Q: What does DFT (PBE) give for the (1 0 0) surface of Cd3Hg2SeTe4 (I-4m2) (9.3 Å film)?
A: The specific surface energy is 0.2 J m-2.

Measurements on SSeW (P3m1) find an optical gap of 1.84 eV (film, 1 layer, photoluminescence band centre).
Q: What does HSE06@PBE give for SSeW (P-3m1)?
A: The calculated bandgap is 1.2 eV.

Q: What does MACE-MPA-0 (machine-learned potential) give for the (0 1 0) surface of Ti2NbN3 (titanium niobium nitride) (Immm) (6.5 Å film)?
A: The specific surface energy is 1.2 J m-2.

Q: What does WC give for In2GaAl3P6 (P31m)?
A: The harmonic mean of the directional hole effective masses is 0.304 m_e.